Simulation summary

Experiment gives ZrOs (Pm-3m) a = 3.263 Å (diffraction).
Task: estimate the RPBE result for CsCl-type ZrOs.
Answer: lattice parameter a 3.299 Å

Q: What does r2SCAN+rVV10 give for one Sb atom on free-standing monolayer 1H-WS2 with a vacancy of one W and three of its S neighbours (cut from the upper face) (where it lands from below)?
A: The Bader charge of Sb is 0.40 e, the Hirshfeld moment on Sb is 0.07 Bohr magnetons, the M_tot is 1 Bohr magnetons and the closest Sb–W distance is 2.77 Å.